{"compound": "CsCaVO4", "space_group": "P21/m", "method": "hybrid DFT (HSE06)", "calculated smallest direct gap [eV]": 5.68, "calculated electronic band gap Eg with SOC included [eV]": 5.64}
{"compound": "AlTiW2O8", "space_group": "P-1", "method": "r2SCAN+U", "net magnetization [μB/atom]": 0.0}
{"compound": "triclinic Br6 Cs1 Cu1 Sc1", "space_group": "P1, triclinic", "method": "r2SCAN+rVV10", "magnetization [T]": 0.042}
{"compound": "monoclinic As2 Fe1 O6 Sr2", "space_group": "C2/m, monoclinic", "method": "r2SCAN+U", "pressure coefficient of the band gap dE_g/dP [meV/GPa]": -33.6, "calculated change in band gap per unit volumetric strain [eV]": 1.96, "calculated change in the smallest direct energy gap per unit volumetric strain [eV]": 2.02, "log-log slope of magnetic moment versus volume": 0.00, "modulus of hydrostatic compression [GPa]": 58.4}
{"compound": "orthorhombic Br5 Ca1 Li1 Rb2", "space_group": "Cmc2_1, orthorhombic", "method": "hybrid DFT (HSE06)", "calculated smallest direct gap [eV]": 5.59, "calculated electronic band gap Eg with SOC included [eV]": 5.46, "calculated Eg^dir (with SOC) [eV]": 5.46}
{"compound": "Ba3Pd2ScO9", "space_group": "P-3m1", "method": "DFT (r2SCAN)", "Fermi-level density of states [per eV per atom]": 0.54}
{"compound": "tetragonal Ba3 Bi1 Sn4", "space_group": "I4/mcm, tetragonal", "method": "DFT (r2SCAN)", "incompressibility [GPa]": 30}
{"compound": "tetragonal Ga5 In4", "space_group": "I4/mmm, tetragonal", "method": "DFT (r2SCAN)", "hyperbolic window width [eV]": 0.00, "interband ε2 averaged over 800–2500 nm": 67}
{"compound": "monoclinic Al1 Se3 Y1", "space_group": "Pm, monoclinic", "method": "hybrid DFT (HSE06)", "calculated smallest direct gap [eV]": 2.48, "calculated electronic band gap Eg with SOC included [eV]": 2.40}
{"compound": "trigonal Br6 Ca1 Ce1 K1", "space_group": "P-31c, trigonal", "method": "r2SCAN+U", "EFG tensor eigenvalue Vzz for K [×10²¹ V/m²]": 0.022, "electric field gradient asymmetry η at the potassium nucleus": 0.00, "abs(CQ) for K [MHz]": 0.032, "position of the highest-frequency peak in the potassium NQR spectrum [MHz]": 0.016, "EFG tensor eigenvalue Vzz for Ca [×10²¹ V/m²]": 0.125, "electric field gradient asymmetry η at the calcium nucleus": 0.00}
{"compound": "cubic Ce1 Rh2", "space_group": "Fd-3m, cubic", "method": "DFT (r2SCAN)", "remark": "metallic, and in good metals electrons carry most of the heat", "ratio of bulk modulus to shear modulus": 2.89, "longitudinal wave velocity [km/s]": 4.48, "transverse speed of sound [km/s]": 2.18, "mean sound velocity vm [km/s]": 2.45, "Debye temp. [K]": 278, "minimum lattice thermal conductivity κ_min [W/(m K)]": 0.72}
{"compound": "tetragonal Mo2 Nb1 Ta3", "space_group": "P4/mmm, tetragonal", "method": "DFT (r2SCAN)", "remark": "metallic, and in good metals electrons carry most of the heat", "carrier thermal conductivity at 300 K according to the Wiedemann–Franz law [W/(m K)]": 53, "ratio of bulk modulus to shear modulus": 3.81, "longitudinal wave velocity [km/s]": 4.68, "transverse speed of sound [km/s]": 2.06, "mean sound velocity vm [km/s]": 2.33, "Debye temp. [K]": 269, "minimum lattice thermal conductivity κ_min [W/(m K)]": 0.74}
{"compound": "C6H10Cl2CuN14", "space_group": "P21/c", "method": "r2SCAN+rVV10", "average Cu Bader charge [e]": 1.09, "average C Bader charge [e]": 0.59, "average N Bader charge [e]": -0.33, "average H Bader charge [e]": 0.12, "average Cl Bader charge [e]": -0.64}
{"compound": "cubic Al3 Hf1 Ru1", "space_group": "Pm-3m, cubic", "method": "DFT (r2SCAN)", "unscreened free-carrier plasma energy ħω_p [eV]": 2.50, "energy of the lowest plasmon mode [eV]": 18.25, "solar absorptance αs (opaque) [%]": 46, "visible light transmission (VLT) through a 10 nm film [%]": 25, "interband ε2 averaged over 800–2500 nm": 35}
{"compound": "orthorhombic O4 S1 Sr1", "space_group": "Cmcm, orthorhombic", "method": "DFT (r2SCAN)", "EFG tensor eigenvalue Vzz for Sr [×10²¹ V/m²]": 2.12, "electric field gradient asymmetry η at the strontium nucleus": 0.39, "abs(CQ) for Sr [MHz]": 15.6, "position of the highest-frequency peak in the strontium NQR spectrum [MHz]": 2.57, "EFG tensor eigenvalue Vzz for S [×10²¹ V/m²]": -0.35, "electric field gradient asymmetry η at the sulfur nucleus": 0.07, "observed": "O4 S1 Sr1 (Pnma): field gradient asymmetry 0.7 (for Sr, by solid-state NMR, on a powder), quadrupole coupling 28.3 MHz (for Sr, for ⁸⁷Sr, by solid-state NMR, on a powder), field gradient asymmetry 0.84 (for S, give or take 0.1, by solid-state NMR)"}
{"compound": "La2PtAl", "space_group": "Amm2", "method": "DFT (r2SCAN)", "E_form [eV/atom]": -0.8}
{"compound": "EuIrIn4", "space_group": "Cmcm", "method": "DFT (r2SCAN)", "remark": "metallic, and in good metals electrons carry most of the heat", "ratio of bulk modulus to shear modulus": 2.20, "longitudinal wave velocity [km/s]": 3.42, "transverse speed of sound [km/s]": 1.82, "mean sound velocity vm [km/s]": 2.04, "Debye temp. [K]": 211, "minimum lattice thermal conductivity κ_min [W/(m K)]": 0.48}
{"compound": "trigonal Cs1 Fe1 O6 Os1", "space_group": "P312, trigonal", "method": "hybrid DFT (HSE06)", "size of the largest magnetic moment inside any iron atomic sphere [μ_B]": 3.98}
{"compound": "Zr3CrAl3Ge2", "space_group": "P-62m", "method": "DFT (r2SCAN)", "EFG tensor eigenvalue Vzz for Ge [×10²¹ V/m²]": -5.54, "electric field gradient asymmetry η at the germanium nucleus": 0.00, "abs(CQ) for Ge [MHz]": 26.2, "position of the highest-frequency peak in the germanium NQR spectrum [MHz]": 4.37}
{"compound": "monoclinic As1 Au1 F7", "space_group": "P2_1/c, monoclinic", "method": "hybrid DFT (HSE06)", "calculated electronic band gap [eV]": 2.9}
{"compound": "triclinic Cl8 Cs1 Ga1 Pb2", "space_group": "P-1, triclinic", "method": "r2SCAN+rVV10", "Ga–Cl nearest-neighbor distance [Å]": 2.35, "Pb–Cl nearest-neighbor distance [Å]": 2.74, "Cs–Cl nearest-neighbor distance [Å]": 3.47}
{"compound": "TbErCF2", "space_group": "P3m1", "method": "DFT (r2SCAN)", "remark": "4f levels left out", "formation energy relative to the convex hull [meV/atom]": 2, "ρ_calc [g/cm3]": 8.64}
{"compound": "tetragonal Cr3 Mg1 Pd12", "space_group": "P4/mmm, tetragonal", "method": "DFT (r2SCAN)", "net magnetization [μB/atom]": 0.0}
{"compound": "tetragonal Au2 Cu1 Pt1", "space_group": "P4/mmm, tetragonal", "method": "DFT (r2SCAN)", "ε2^inter(3 eV)": 11, "ε2^inter(5 eV)": 5.3}
{"compound": "monoclinic Ba1 N3 Na1 U1", "space_group": "C2/c, monoclinic", "method": "DFT (r2SCAN)", "occupation n_2p per N atom": 4.0, "centre of gravity of the occupied N 2p states with respect to the top of the valence band [eV]": -2.10}
{"compound": "InNb3O9", "space_group": "P21", "method": "DFT (r2SCAN)", "electron mass 21° off the a-axis [m_0]": 0.77, "electron effective mass me* at 10° to [101] [m_0]": 1.3, "electron m* (∥ b) [m_0]": 2.5}
{"compound": "monoclinic F11 Na1 Ti1 Zr2", "space_group": "C2/m, monoclinic", "method": "r2SCAN+U", "incompressibility [GPa]": 68}
{"compound": "monoclinic P5 Sr1", "space_group": "P2_1/m, monoclinic", "method": "DFT (r2SCAN)", "L* value": 60, "a* value": -2, "CIE 1976 b* coordinate": -3, "C*": 4}
{"compound": "MgHgNpI6", "space_group": "P312", "method": "r2SCAN+rVV10", "formation energy relative to the convex hull [meV/atom]": 143, "E_coh per atom [eV/atom]": 2.75, "ρ_calc [g/cm3]": 5.10, "formation energy with SOC [eV/atom]": -0.927}
{"compound": "triclinic C8H6O4", "space_group": "P-1, triclinic", "method": "r2SCAN+rVV10", "mean atomic volume [Å³ per atom]": 9, "observed": "volume 9.85 Å³/atom (298 K, diffraction)"}
{"compound": "orthorhombic Ba1 Ga3 Sr1", "space_group": "Cmcm, orthorhombic", "method": "DFT (r2SCAN)", "hyperbolic window width [eV]": 0.00, "interband ε2 averaged over 800–2500 nm": 24}
{"compound": "trigonal Al2 Pt2 Zn1", "space_group": "P-3m1, trigonal", "method": "DFT (r2SCAN)", "abs(CQ) for Al [MHz]": 8.42, "position of the highest-frequency peak in the aluminum NQR spectrum [MHz]": 2.53}